DFT results

AgAl$_3$, thin (100)-oriented layer, film thickness ~10 Å, {111}-oriented with respect to the parent cubic axes, Mg in place of the outermost Al
functional: PBE
WF: 3.86 eV

MnNiS2 (R-3m), (10-10) surface, 5.8 Å film
functional: LDA
remark: doubtful
WF: 5.33 eV

Ti$_2$CN(11$\bar{2}$0) slab (R$\bar{3}$m), 9.1-Å-thick slab
functional: WC
WF: 3.37 eV

tetragonal rutile vanadium dioxide(100) slab, 6.9-Å-thick slab
functional: LDA
WF: 5.91 eV
observed: VO2 (P21/c): work function = 4.81 eV

PtZnGa8, (010) film, about 12 Å thick (on the ordered crystal's own axes)
functional: PW91
WF: 4.06 eV

VRuO4 (P21/c), (010) surface, 9.5 Å film
functional: LDA
WF: 5.65 eV

VFeCoAl(110) slab (F$\bar{4}$3m), 7.9-Å-thick slab
functional: PBE+rVV10L
WF: 4.78 eV

PdSn$_4$(001) slab (Ccce), 9.8-Å-thick slab
functional: LDA
WF: 4.57 eV

TaW (Cmmm), (010) surface, 4.6 Å film
functional: PBEsol
WF: 4.80 eV

Ti2GaAs3 (P-6m2), (11-20) surface, 7.2 Å film
functional: PBE
WF: 4.76 eV

tungsten diarsenide(100) slab (C2/m), 7.9-Å-thick slab
functional: PBE
WF: 4.54 eV

AlCu(11$\bar{2}$0) slab (R$\bar{3}$m), 8.3-Å-thick slab
functional: vdW-DF
WF: 4.29 eV

C11b niobium disilicide(001) slab (I4/mmm), 8.2-Å-thick slab
functional: PBEsol
WF: 4.21 eV
observed: NbSi2 (P6222): work function = 4.18 eV (298 K)

Li$_2$Ga(010) slab (Cmcm), 4.7-Å-thick slab
functional: LDA
WF: 3.26 eV

TiMo$_3$Te$_8$ (Pm), atomically thin sheet, number of layers: 2
functional: r²SCAN+rVV10
remark: doubtful
WF: 5.07 eV

In3TeSeS (P3m1, trigonal), (11-20) surface, 4.1 Å film
functional: PBEsol
WF: 4.67 eV

fcc silver(111) slab, 11.7-Å-thick slab
functional: PBEsol
WF: 4.65 eV
observed: work function = 4.56 eV ((111) face)

GeTe, Sb substituting for Ge in a sheet, 5.56% Sb
functional: PBEsol
WF: 3.60 eV

Ni$_3$In$_2$Bi$_2$(001) slab (C2/m), 10.2-Å-thick slab
functional: vdW-DF-C09
WF: 4.13 eV

tungsten digermanide(001) slab (I4/mmm), 16.6-Å-thick slab
functional: MS2
WF: 4.66 eV

CuZnSe2 (R3m), (11-20) surface, 7.8 Å film
functional: PBE+D3(BJ)
WF: 5.51 eV

ordered W$_{0.5}$Mo$_{0.5}$Te$_2$ (Pmn2$_1$), atomically thin sheet, 1L
functional: r2SCAN
WF: 4.49 eV

W$_2$MoGeSi$_5$(010) slab (Cm), 9.1-Å-thick slab
functional: r2SCAN
WF: 4.29 eV

MnP-type zirconium monotelluride(010) slab, 7.5-Å-thick slab
functional: PBEsol
WF: 3.81 eV

chromium arsenide, thin (010)-oriented layer, around 7 angstroms thick, outermost arsenic swapped out for antimony
functional: LDA
WF: 4.98 eV

PdInSn$_2$(11$\bar{2}$0) slab (P$\bar{3}$m1), 8.9-Å-thick slab
functional: PBE
WF: 4.34 eV

In$_2$B(001) slab (Pnnm), 9.5-Å-thick slab
functional: RPBE+D3
WF: 4.00 eV

TiSeTe (P3m1), atomically thin sheet, number of layers: 2
functional: rev-vdW-DF2
remark: doubtful
WF: 4.97 eV

IrPtSi$_2$(010) slab (Pmc2$_1$), 18.1-Å-thick slab
functional: optB88-vdW
WF: 4.79 eV

CeLaTe6 (Amm2), sheet, 1 layer
functional: PBE+D3(BJ)
WF: 4.75 eV

PtNiSi2 (Pmn21), (100) surface, 5.3 Å film
functional: PBE
WF: 4.67 eV

MnP-type PdSn(001) slab, 12.6-Å-thick slab
functional: r²SCAN+SOC
WF: 4.25 eV